Computed values

compound	symmetry	measured	theory	remark	result
NiMg	Pm-3m, #221	-	PBE	-	ρ 4.868 g/cm³; average distance from each atom to its closest neighbor 2.640 Å; a-axis length 3.048 Å; mean distance between the magnesium site and the 8 closest atoms 2.640 Å
rock-salt TlCl	Fm-3m	density = 6.37 g/cm³ (NaCl structure); TlCl (Fm-3m): a = 6.3 Å (film)	PBEsol	-	ρ 6.318 g/cm³; average distance from each atom to its closest neighbor 3.159 Å; a-axis length 6.318 Å; mean distance between the chlorine site and the 6 closest atoms 3.159 Å
Pb3Si5	C222, #21	-	r2SCAN	-	ρ 7.128 g/cm³; average distance from each atom to its closest neighbor 2.631 Å; a-axis length 3.159 Å; b lattice parameter 6.669 Å; lattice parameter c 16.85 Å; average first-shell bond length around the Si site 2.422 Å
CuCsH2O2	C2, #5	-	PBEsol	-	ρ 3.592 g/cm³; average distance from each atom to its closest neighbor 1.431 Å; a-axis length 7.738 Å; b lattice parameter 6.506 Å; lattice parameter c 4.486 Å; cell angle beta (conventional cell) 109.4 degrees
WNb4C5	R-3m, #166	-	PBEsol	-	ρ 9.426 g/cm³; average distance from each atom to its closest neighbor 2.203 Å; a-axis length 3.128 Å; lattice parameter c 38.40 Å; mean distance between the niobium site and the 6 closest atoms 2.222 Å
rock-salt CsH	-	density = 3.42 g/cm³ (cubic, 298 K), a = 6.389 Å (rock-salt)	PBEsol	-	ρ 3.649 g/cm³; average distance from each atom to its closest neighbor 3.123 Å; a-axis length 6.247 Å; mean distance between the hydrogen site and the 6 closest atoms 3.123 Å
MgBe3	P-6m2, #187	-	PBEsol	-	ρ 1.855 g/cm³; average distance from each atom to its closest neighbor 2.342 Å; a-axis length 2.615 Å; lattice parameter c 7.759 Å; mean distance between the magnesium site and the 12 closest atoms 2.646 Å
Be3MgO4	Pm	-	PBEsol	-	ρ 2.973 g/cm³; average distance from each atom to its closest neighbor 1.668 Å; a-axis length 4.542 Å; b lattice parameter 2.834 Å; lattice parameter c 5.006 Å; cell angle beta (conventional cell) 90.15 degrees
Li2S	Pn-3m, #224	Li2S (Fm-3m): density = 1.64 g/cm³	PBEsol	-	ρ 1.087 g/cm³; average distance from each atom to its closest neighbor 2.250 Å; a-axis length 5.197 Å; mean distance between the lithium site and the 2 closest atoms 2.250 Å
ordered Sn0.25Ge0.75C	P3m1, #156	-	PBEsol	-	ρ 6.203 g/cm³; average distance from each atom to its closest neighbor 1.990 Å; a-axis length 3.308 Å; lattice parameter c 10.87 Å; mean distance between the germanium site and the 4 closest atoms 2.003 Å
NiPt2Co	Cmmm, #65	-	PBEsol	not the ground state	ρ 16.44 g/cm³; average distance from each atom to its closest neighbor 2.604 Å; a-axis length 5.351 Å; b lattice parameter 7.150 Å; lattice parameter c 2.681 Å; mean distance between the cobalt site and the 12 closest atoms 2.629 Å
TaRuSr2O6	P4/mmm, #123	-	PBEsol	-	ρ 7.305 g/cm³; average distance from each atom to its closest neighbor 2.113 Å; a-axis length 3.986 Å; lattice parameter c 7.916 Å; average first-shell bond length around the Sr site 2.660 Å
dhcp Pd	P63/mmc	Pd (Fm-3m): density = 12 g/cm³ (at STP)	PBEsol	-	ρ 12.07 g/cm³; average distance from each atom to its closest neighbor 2.737 Å; a-axis length 2.737 Å; lattice parameter c 9.028 Å; minimum pair distance r_min around Pd sites 2.737 Å
SnZnN2	R-3m, #166	-	PBEsol	-	ρ 7.940 g/cm³; average distance from each atom to its closest neighbor 2.218 Å; a-axis length 3.160 Å; lattice parameter c 15.39 Å; mean distance between the tin site and the 6 closest atoms 2.205 Å
In3Ga2AlP6	Cm	-	PBE	-	ρ 4.096 g/cm³; average distance from each atom to its closest neighbor 2.433 Å; a-axis length 15.02 Å; b lattice parameter 4.039 Å; lattice parameter c 9.674 Å; cell angle beta (conventional cell) 105.8 degrees
SbCoO3	R3, #146	-	PBE	-	ρ 6.255 g/cm³; average distance from each atom to its closest neighbor 2.058 Å; a-axis length 5.386 Å; mean distance between the cobalt site and the 3 closest atoms 2.036 Å